Calculated properties

pyrite-type PtP2 [Pa-3] by r²SCAN+rVV10 => volume 15.5 Å³ per atom [experiment: volume 15.40 Å³/atom (diffraction)]
MgIn2Ga [P4/mmm] by DFT-r2SCAN => net moment 0.00 μB per atom
SnCd<sub>2</sub>SiP<sub>4</sub> [#82] by DFT-HSE06 => calculated band gap 1.96 eV
AlSiSe [R-3m] by r²SCAN+rVV10 => volume 23.4 Å³ per atom
LiSi<sub>2</sub>N<sub>3</sub> [#9] by DFT-r2SCAN => volume 9.5 Å³ per atom
ZnGeO<sub>2</sub> [#160] by DFT-r2SCAN => density 5.51 g/cm³, energy above competing phases 307 meV/atom, cohesive energy 3.99 eV/atom
LiGe2P3 [Cmc21], (010) surface by DFT-r2SCAN => ionization potential 5.28 eV
Ga<sub>2</sub>In<sub>3</sub>Sb<sub>5</sub> [#5] by r²SCAN+rVV10 => net moment 0.00 μB per atom